Formula & Space group & System & Theory & Remark & Result & experimental value \\
\hline
ReNi2Ir & Pmmn & - & r2SCAN & - & formation energy per atom 0.0 eV/atom & - \\
HgBa$_2$As$_2$ & #58 & - & r2SCAN+rVV10 & - & V/N 37 A^3/atom & - \\
Ni$_9$La$_2$Sb & #65 & - & r2SCAN & - & formation energy per atom -0.3 eV/atom & - \\
SnHf$_2$Ba$_3$O$_9$ & #164 & - & G0W0 with the Bethe-Salpeter equation (from r2SCAN) & estimated for the indirect exciton, with the direct one at 6.05 eV & computed optical energy gap from BSE on top of G0W0 5.84 eV & - \\
ReB & #63 & - & r2SCAN & - & formation energy per atom -0.1 eV/atom & - \\
ZnTe (zinc telluride) & - & - & evGW0 from PBE & - & minimum direct band gap (evGW0) 2.52 eV & band gap 2.39 eV (2 K) \\
Al$_2$NiLi$_2$O$_5$ & #8 & - & the learned potential PET-OMATPES, at its own relaxed structure and not DFT's & - & volume per atom (ML potential) 8.11 A^3/atom; formation energy calculated with a machine-learned force field (MLFF) -2.673 eV/atom; machine-learning force field (MLFF) energy above rival phases 11 meV atom⁻¹ & - \\
PtCuF$_6$ & #2 & - & PBE & - & max. atomic moment 0.65 μB; magnetic polarization J 0.11 T; Fermi-level spin polarization magnitude 100 %; energy gain of the FM state over the most stable alternative spin configuration 1 meV per magnetic atom & - \\
MnSiF$_6$ (manganese fluorosilicate) & #176 & transition: Néel & r2SCAN+U fit to orders & - & Curie–Weiss temperature Θ$_{CW}$ from exchange parameters fitted to magnetic orderings -2 K; spin-wave bandwidth (total-energy mapping method) 0.000 meV; magnon velocity v$_m$ by energy-mapping analysis 0.1 km s⁻¹ & - \\
B$_9$P$_{11}$ & #6 & - & r2SCAN+rVV10 & - & magnetization M 0.0 μB/atom & - \\
MnZn & Pmma & - & r2SCAN & - & formation energy per atom -0.1 eV/atom & - \\
Ni$_5$Ca$_2$B$_4$ & #12 & - & r2SCAN & - & computed band gap E$_g$ 0.0 eV & - \\